DFT results

At the DFT-r2SCAN level, Tl4Ba3O5 (space group P-3m1) shows an electronic contribution to the dielectric constant from r2SCAN of 6.49.

At the DFT-r2SCAN level, IrPSe (space group P213) shows an electronic contribution to the dielectric constant from r2SCAN of 14.25.

At the DFT-r2SCAN level, HfCsO2F (space group Pmma) shows an electronic contribution to the dielectric constant from r2SCAN of 3.68.

Experiment gives SnO2 (P42/mnm) an electronic permittivity of 4.05 (average over crystal directions). At the DFT-r2SCAN level, SnO2 (space group Imm2) shows an electronic contribution to the dielectric constant from r2SCAN of 4.37.

According to DFT-r2SCAN, diarsenic trioxide (As2O3) (space group Cc) has an electronic contribution to the dielectric constant from r2SCAN of 3.57.

At the DFT-r2SCAN level, Li2B4O7 (space group Pmn21) shows an electronic contribution to the dielectric constant from r2SCAN of 2.67.

According to DFT-r2SCAN, Ba2TlSbO6 (space group Fm-3m) has an electronic contribution to the dielectric constant from r2SCAN of 5.35.

At the DFT-r2SCAN level, VNbTh2N6 (space group R3) shows an electronic contribution to the dielectric constant from r2SCAN of 12.71.